Computed values

cubic TlAuTi (F-43m); HISS; Voigt–Reuss–Hill shear modulus: 37.70 GPa; aggregate Young's modulus Y (VRH): 102.5 GPa; single-crystal elastic constant C11: 154.7 GPa; single-crystal elastic constant C12: 105.2 GPa; single-crystal elastic constant C44: 50.03 GPa; VRH Poisson's ratio: 0.360
Nb2O5 (C2/m); HSE (remark: doubtful: a label or description may not fit the structure that was computed); Voigt–Reuss–Hill shear modulus: 25.41 GPa; aggregate Young's modulus Y (VRH): 67.59 GPa; vs measured: Nb2O5 (P2/m): shear modulus = 58.5 GPa (polycrystal, 295 K, sonic resonance), Young's modulus = 154.5 GPa (polycrystal, 295 K, sonic resonance)
rhombohedral Ti3HfS8 (R-3m); r²SCAN; Voigt–Reuss–Hill shear modulus: 34.25 GPa; aggregate Young's modulus Y (VRH): 84.46 GPa; VRH Poisson's ratio: 0.233; speed of sound (longitudinal, polycrystalline): 5.022 km/s; polycrystalline transverse sound velocity: 2.963 km/s; Debye characteristic temperature from elastic data: 357.0 K
monoclinic In2Y7Se3 (C2/m); SevenNet-l3i5 (machine-learned potential); Voigt–Reuss–Hill shear modulus: 21.44 GPa; aggregate Young's modulus Y (VRH): 56.72 GPa; frequency of the highest optical mode at Γ in the computed cell: 190.2 1/cm; VRH Poisson's ratio: 0.323; speed of sound (longitudinal, polycrystalline): 3.852 km/s; polycrystalline transverse sound velocity: 1.970 km/s
rhombohedral ZnCd4Se5 (R3m); Stillinger-Weber (force field); Voigt–Reuss–Hill shear modulus: 30.35 GPa; aggregate Young's modulus Y (VRH): 77.15 GPa; single-crystal elastic constant C11: 103.8 GPa; single-crystal elastic constant C12: 37.13 GPa; single-crystal elastic constant C13: 31.54 GPa; single-crystal elastic constant C33: 97.69 GPa
monoclinic La6NSe3S2 (C2/m); PET-OMAD-S (machine-learned potential); Voigt–Reuss–Hill shear modulus: 26.89 GPa; aggregate Young's modulus Y (VRH): 71.96 GPa; VRH Poisson's ratio: 0.338; speed of sound (longitudinal, polycrystalline): 4.150 km/s; polycrystalline transverse sound velocity: 2.051 km/s; Debye characteristic temperature from elastic data: 234.9 K
tetragonal VScYAsO8 (I-4m2); PET-OMat-S+D3(BJ) (machine-learned potential); Voigt–Reuss–Hill shear modulus: 52.40 GPa; aggregate Young's modulus Y (VRH): 139.5 GPa; single-crystal elastic constant C11: 232.7 GPa; single-crystal elastic constant C12: 55.86 GPa; single-crystal elastic constant C13: 94.76 GPa; single-crystal elastic constant C33: 308.0 GPa
tetragonal MgCa5 (P4/mmm); MEAM (force field); Voigt–Reuss–Hill shear modulus: 9.95 GPa; aggregate Young's modulus Y (VRH): 25.78 GPa; single-crystal elastic constant C11: 36.16 GPa; single-crystal elastic constant C12: 12.01 GPa; single-crystal elastic constant C13: 16.02 GPa; single-crystal elastic constant C33: 28.44 GPa
Hf3Zr3FeBi2 (P-62m); PET-OMat-S (machine-learned potential); Voigt–Reuss–Hill shear modulus: 50.49 GPa; aggregate Young's modulus Y (VRH): 129.9 GPa; single-crystal elastic constant C11: 160.8 GPa; single-crystal elastic constant C12: 76.64 GPa; single-crystal elastic constant C13: 70.75 GPa; single-crystal elastic constant C33: 155.6 GPa
triclinic Pt3Ni3Pd2Fe2 (P1); PET-OMat-S (machine-learned potential); Voigt–Reuss–Hill shear modulus: 71.79 GPa; aggregate Young's modulus Y (VRH): 175.5 GPa; frequency of the highest optical mode at Γ in the computed cell: 240.1 1/cm; enthalpy of mixing ΔH_mix from the P-1 end members FePdNi3 and FePdPt3: -27.55 meV/atom; VRH Poisson's ratio: 0.223; speed of sound (longitudinal, polycrystalline): 3.887 km/s
rhombohedral Ni3PtFe4 (R3m); PET-OMat-S (machine-learned potential); Voigt–Reuss–Hill shear modulus: 66.59 GPa; aggregate Young's modulus Y (VRH): 179.3 GPa; single-crystal elastic constant C11: 337.0 GPa; single-crystal elastic constant C12: 144.2 GPa; single-crystal elastic constant C13: 108.3 GPa; single-crystal elastic constant C33: 355.8 GPa
trigonal GaSnInF6 (P3); rVV10; Voigt–Reuss–Hill shear modulus: 10.92 GPa; aggregate Young's modulus Y (VRH): 28.07 GPa; single-crystal elastic constant C11: 53.81 GPa; single-crystal elastic constant C12: 34.71 GPa
orthorhombic Ga2BN2As (Imm2); r²SCAN; Voigt–Reuss–Hill shear modulus: 107.5 GPa; aggregate Young's modulus Y (VRH): 265.1 GPa; VRH Poisson's ratio: 0.233; speed of sound (longitudinal, polycrystalline): 7.321 km/s; polycrystalline transverse sound velocity: 4.318 km/s; Debye characteristic temperature from elastic data: 619.5 K
Sc2Cu2Zn3 (C2/m); PET-OMat-S (machine-learned potential); Voigt–Reuss–Hill shear modulus: 37.77 GPa; aggregate Young's modulus Y (VRH): 99.20 GPa; VRH Poisson's ratio: 0.313; speed of sound (longitudinal, polycrystalline): 4.784 km/s; polycrystalline transverse sound velocity: 2.495 km/s; Debye characteristic temperature from elastic data: 328.8 K
H2HgNCl (Pmma); HSE06+D3; Voigt–Reuss–Hill shear modulus: 10.91 GPa; aggregate Young's modulus Y (VRH): 29.64 GPa; VRH Poisson's ratio: 0.359
monoclinic Pd2Ni4Co6Fe3 (Cm); MACE-MPA-0 (machine-learned potential); Voigt–Reuss–Hill shear modulus: 79.57 GPa; aggregate Young's modulus Y (VRH): 207.6 GPa; frequency of the highest optical mode at Γ in the computed cell: 238.3 1/cm; VRH Poisson's ratio: 0.304; speed of sound (longitudinal, polycrystalline): 5.599 km/s; polycrystalline transverse sound velocity: 2.970 km/s
cubic SnCuAg (F-43m); PET-MAD-S 1.6 (machine-learned potential); Voigt–Reuss–Hill shear modulus: 19.66 GPa; aggregate Young's modulus Y (VRH): 54.42 GPa; single-crystal elastic constant C11: 102.4 GPa; single-crystal elastic constant C12: 66.22 GPa; single-crystal elastic constant C44: 20.78 GPa; VRH Poisson's ratio: 0.384
cubic RhLiTlKF6 (F-43m); vdW-DF-C09; Voigt–Reuss–Hill shear modulus: 27.00 GPa; aggregate Young's modulus Y (VRH): 69.74 GPa; frequency of the highest optical mode at Γ in the computed cell: 526.4 1/cm; VRH Poisson's ratio: 0.292; speed of sound (longitudinal, polycrystalline): 3.982 km/s; polycrystalline transverse sound velocity: 2.160 km/s
tetragonal NbTaTe8 (P422); GGA-PBEsol; Voigt–Reuss–Hill shear modulus: 21.77 GPa; aggregate Young's modulus Y (VRH): 55.34 GPa; frequency of the highest optical mode at Γ in the computed cell: 222.5 1/cm; VRH Poisson's ratio: 0.271; speed of sound (longitudinal, polycrystalline): 3.026 km/s; polycrystalline transverse sound velocity: 1.696 km/s
orthorhombic NbK3O2Se2 (Fmm2); HSE; Voigt–Reuss–Hill shear modulus: 8.40 GPa; aggregate Young's modulus Y (VRH): 21.13 GPa; VRH Poisson's ratio: 0.258; speed of sound (longitudinal, polycrystalline): 3.073 km/s; polycrystalline transverse sound velocity: 1.755 km/s; Debye characteristic temperature from elastic data: 185.9 K
cubic Ca3SiO (Pm-3m); MACE-MPA-0+D3(BJ) (machine-learned potential); Voigt–Reuss–Hill shear modulus: 45.43 GPa; aggregate Young's modulus Y (VRH): 110.8 GPa; single-crystal elastic constant C11: 121.5 GPa; single-crystal elastic constant C12: 38.22 GPa; single-crystal elastic constant C44: 48.13 GPa; VRH Poisson's ratio: 0.220
orthorhombic AlIn2NP2 (Imm2); GGA-PBEsol; Voigt–Reuss–Hill shear modulus: 39.02 GPa; aggregate Young's modulus Y (VRH): 102.4 GPa; VRH Poisson's ratio: 0.313; empirically estimated Vickers hardness: 5.892 GPa; speed of sound (longitudinal, polycrystalline): 5.514 km/s; polycrystalline transverse sound velocity: 2.879 km/s
hexagonal In2PdIrMg4 (P-6m2); MACE-MPA-0 (machine-learned potential); Voigt–Reuss–Hill shear modulus: 25.56 GPa; aggregate Young's modulus Y (VRH): 68.52 GPa; single-crystal elastic constant C11: 120.0 GPa; single-crystal elastic constant C12: 85.41 GPa; single-crystal elastic constant C13: 28.49 GPa; single-crystal elastic constant C33: 126.7 GPa
monoclinic Co4Mn4SiGe3 (Pm); PET-OMat-S (machine-learned potential); Voigt–Reuss–Hill shear modulus: 63.93 GPa; aggregate Young's modulus Y (VRH): 168.2 GPa; frequency of the highest optical mode at Γ in the computed cell: 404.3 1/cm; enthalpy of mixing ΔH_mix from the Pnma end members MnCoSi and MnCoGe: 1.568 meV/atom; VRH Poisson's ratio: 0.316; speed of sound (longitudinal, polycrystalline): 5.571 km/s
tetragonal Al3AgNiCo (I4/mmm); MACE-MPA-0 (machine-learned potential); Voigt–Reuss–Hill shear modulus: 51.66 GPa; aggregate Young's modulus Y (VRH): 137.4 GPa; frequency of the highest optical mode at Γ in the computed cell: 348.6 1/cm; enthalpy of mixing ΔH_mix from the P4/mmm end members Co2AgAl3 and Ni2AgAl3: 12.19 meV/atom; VRH Poisson's ratio: 0.330; speed of sound (longitudinal, polycrystalline): 5.644 km/s
RuSbAs (P21/c); MACE-MPA-0 (machine-learned potential); Voigt–Reuss–Hill shear modulus: 75.74 GPa; aggregate Young's modulus Y (VRH): 189.6 GPa; VRH Poisson's ratio: 0.251; speed of sound (longitudinal, polycrystalline): 5.175 km/s; polycrystalline transverse sound velocity: 2.982 km/s; Debye characteristic temperature from elastic data: 367.2 K
LaIrAuAl5 (Imm2); PET-OMAD-S (machine-learned potential); Voigt–Reuss–Hill shear modulus: 44.38 GPa; aggregate Young's modulus Y (VRH): 115.5 GPa; VRH Poisson's ratio: 0.302; speed of sound (longitudinal, polycrystalline): 4.588 km/s; polycrystalline transverse sound velocity: 2.445 km/s; Debye characteristic temperature from elastic data: 307.3 K
tetragonal AuNi2Hf2 (P4/mbm); PET-OMat-S (machine-learned potential); Voigt–Reuss–Hill shear modulus: 62.96 GPa; aggregate Young's modulus Y (VRH): 167.2 GPa; single-crystal elastic constant C11: 240.4 GPa; single-crystal elastic constant C12: 113.7 GPa; single-crystal elastic constant C13: 136.4 GPa; single-crystal elastic constant C33: 202.8 GPa
orthorhombic NiMo2W3 (Amm2); PET-OMat-S (machine-learned potential); Voigt–Reuss–Hill shear modulus: 67.41 GPa; aggregate Young's modulus Y (VRH): 185.7 GPa; VRH Poisson's ratio: 0.378; speed of sound (longitudinal, polycrystalline): 4.850 km/s; polycrystalline transverse sound velocity: 2.150 km/s; Debye characteristic temperature from elastic data: 291.5 K
RhAu4 (I4/m); PET-OMat-S (machine-learned potential); Voigt–Reuss–Hill shear modulus: 27.08 GPa; aggregate Young's modulus Y (VRH): 76.69 GPa; single-crystal elastic constant C11: 184.4 GPa; single-crystal elastic constant C12: 133.2 GPa; single-crystal elastic constant C13: 141.2 GPa; single-crystal elastic constant C33: 172.9 GPa
NbRhCoGa (F-43m); PET-OMat-S (machine-learned potential); Voigt–Reuss–Hill shear modulus: 73.03 GPa; aggregate Young's modulus Y (VRH): 193.8 GPa; single-crystal elastic constant C11: 255.2 GPa; single-crystal elastic constant C12: 152.1 GPa; single-crystal elastic constant C44: 92.22 GPa; VRH Poisson's ratio: 0.327
monoclinic ScKSeS (C2/m); MACE-MPA-0 (machine-learned potential); Voigt–Reuss–Hill shear modulus: 26.80 GPa; aggregate Young's modulus Y (VRH): 66.17 GPa; frequency of the highest optical mode at Γ in the computed cell: 292.5 1/cm; VRH Poisson's ratio: 0.234; speed of sound (longitudinal, polycrystalline): 4.877 km/s; polycrystalline transverse sound velocity: 2.872 km/s